AlCl₃ (space group R3̄), sheet, 1 layer / optB88-vdW (remark: doubtful) / mean electron effective mass 1.80 electron masses
ZrO₂ (space group C2/m), (010) surface, 16.3 Å film / HSE06 / calculated smallest direct gap 5.388 eV [expt.: bulk ZrO2 (monoclinic, P21/c): smallest direct gap 5.3 eV (electron energy loss spectroscopy)]
L10 VRh, (110) surface, 15.3 Å film / GGA-PBEsol / density of states within about 0.2 eV of the Fermi level 1.081 states/eV per atom
Ga₂AlBAs₄ (space group R3m) / r²SCAN / volume 20.5 Å³ per atom
RhCuAl₂ (space group Fm3̄m), Pb substituting for Al (Pb_Al), 1 in 16 / GGA-PBEsol / substitution energy 2.80 eV
Pt₂ZnGa₂ (space group P4/mbm), (100) surface, 6.9 Å film / HISS (remark: doubtful: it includes the strain energy of another functional's geometry) / surface energy 1.67 J/m²
In₃P₂As (space group Pmm2) / GFN1-xTB (tight binding) / shear modulus (Hill average) 20.61 GPa / Young's modulus (Hill average) 55.69 GPa / Poisson's ratio (Hill average) 0.351 / Vickers hardness (empirical estimate) 3.111 GPa / longitudinal speed of sound in a polycrystal 4.272 km/s / transverse speed of sound in a polycrystal 2.045 km/s
BNbO₄ (space group F4̄3m) / HSE06 / volume 18.1 Å³ per atom [expt.: BNbO4 (I41/amd): volume 8.81 Å³/atom (diffraction)]
LiLa2RuO6 (space group C2/m), Mn substituting for Ru, 1 in 4 / HSE06 (remark: not the ground state; doubtful: it includes the strain energy of another functional's geometry) / substitution energy -0.41 eV
ZrHgS₂ (space group C2/c), (100) surface, 15.5 Å film / HISS / work function 5.07 eV
B20 NiSi (space group P2₁3), C substituting for Si (C_Si), 1 in 16 / LDA / density of states within about 0.4 eV of the Fermi level 0.334 states/eV per atom
cubic MgO₂, Pd substituting for Mg (Pd_Mg), 1 in 16 / HSE06 / calculated widest gap near the Fermi level 3.385 eV / calculated gap between filled and empty levels 3.385 eV / net spin moment of the cell 2 μB / largest spin moment on one atom 1.378 μB [expt.: MgO2 (Pa-3): optical gap 4.41 eV (nanostructure, UV-Vis absorption)]
La₃In₂Ga₂ (space group C2/m), (010) surface, 8.3 Å film / r²SCAN / work function 3.11 eV
Y₃CuO (space group Cmcm), neutral antisite Y on the Cu sublattice (Y_Cu), 30-atom cell / BEEF-vdW / density of states within about 0.4 eV of the Fermi level 0.810 states/eV per atom
Ta₂Pt (space group I4/mmm), (110) surface, 9.9 Å film / r²SCAN / work function 4.34 eV
Hf₂Zr₂S₃Se₅ (space group Pm), Ta substituting for Zr (Ta_Zr) (next to 1 S and 5 Se), 1 in 4 / r2SCAN+D3(BJ) / substitution energy 2.15 eV